Calculated properties

RbScI4O12 (C2) was studied in MACE-MPA-0 (machine-learned potential) (remark: without LO-TO splitting), where its highest zone-center phonon equals 786 cm-1. C10H2I2O2S2 (P2_1/c) (under 6 GPa pressure) was studied in CHGNet 0.3.0+D3(BJ) (machine-learned potential) (remark: without LO-TO splitting), where its highest zone-center phonon equals 3209 cm-1. layered LiCrO2 (-1.6% uniaxial deformation along [0001]) was studied in MACE-MPA-0 (machine-learned potential) (remark: not the ground state; without LO-TO splitting), where its highest zone-center phonon equals 517 cm-1. In the lab, unstrained LiCrO2 (R-3m) shows a highest zone-centre phonon of 589 cm⁻¹ (powder, Raman scattering at ambient conditions). Within r²SCAN, ThCr2Si2-type BaPd2As2 (under 3 GPa pressure) (remark: without LO-TO splitting) is found to have a highest zone-center phonon of 181 cm-1. Within MACE-MPA-0 (machine-learned potential), CrAuPd6 intermetallic (P4/mmm) (remark: not the ground state; without LO-TO splitting) is found to have a highest zone-center phonon of 192 cm-1. Hf3Mo4 intermetallic (I4/mmm) was studied in PET-MAD-S 1.6 (machine-learned potential) (remark: without LO-TO splitting), where its highest zone-center phonon equals 235 cm-1. TiMoN2 (titanium molybdenum nitride) (P6_3/mmc) was studied in GGA-PBEsol (remark: without LO-TO splitting), where its highest zone-center phonon equals 577 cm-1. Within SevenNet-l3i5 (machine-learned potential), TiTaO4 (titanium tantalum oxide) (I-4m2) (remark: without LO-TO splitting) is found to have a highest zone-center phonon of 519 cm-1. Ni2AuAl intermetallic (P4/mmm) was studied in GGA-PBEsol (remark: without LO-TO splitting), where its highest zone-center phonon equals 314 cm-1. GdYAs2 (R-3m) was studied in PET-OMat-S (machine-learned potential) (remark: without LO-TO splitting), where its highest zone-center phonon equals 181 cm-1. Within GGA-PBEsol, La2CdS4 (lanthanum cadmium sulfide) (Fd-3m) (remark: without LO-TO splitting) is found to have a highest zone-center phonon of 300 cm-1. PtNi2CuTi4 intermetallic (P4mm) was studied in MACE-MPA-0 (machine-learned potential) (remark: without LO-TO splitting), where its highest zone-center phonon equals 251 cm-1. C4H2N2O4 (P2_1/c) (under 1.5 GPa pressure) was studied in SevenNet-0+D3(BJ) (machine-learned potential) (remark: without LO-TO splitting), where its highest zone-center phonon equals 3043 cm-1. ordered In0.5Sc0.5N (Pmc2_1) was studied in PET-OMAD-S (machine-learned potential) (remark: without LO-TO splitting), where its highest zone-center phonon equals 597 cm-1. Fe4N3 (iron nitride) (I4/mmm) was studied in SevenNet-l3i5 (machine-learned potential) (remark: without LO-TO splitting), where its highest zone-center phonon equals 601 cm-1. Ru4RhNi (P3m1) was studied in PET-OMat-S (machine-learned potential) (remark: without LO-TO splitting), where its highest zone-center phonon equals 266 cm-1.